{"formula": "O6 Sb1 Sc1 Zn2", "sg": "R3", "case": "+3.6% uniaxial strain along [0001]", "xc": "r2SCAN", "mean transverse strain [%]": -0.875}
{"formula": "Ga1 N1", "sg": "R3m", "case": "at 7.5 GPa", "xc": "PBEsol", "remark": "without LO-TO splitting", "highest zone-center phonon frequency [cm⁻¹]": 734, "measured": "Ga1 N1 (F-43m) at ambient pressure: highest zone-centre phonon 552 cm⁻¹"}
{"formula": "Ge1 Pt1 Ti1", "sg": "P6₃mc", "xc": "LDA", "formation energy [eV per atom]": -0.82}
{"formula": "In1 O1 Y2 Zr1", "sg": "P4/mmm", "xc": "MACE-MPA-0 (machine-learned potential)", "shear modulus (Hill average) [GPa]": 47.97, "Young's modulus (Hill average) [GPa]": 120.8, "elastic constant C11 [GPa]": 139.3, "elastic constant C12 [GPa]": 37.23, "elastic constant C13 [GPa]": 62.59, "elastic constant C33 [GPa]": 154.4}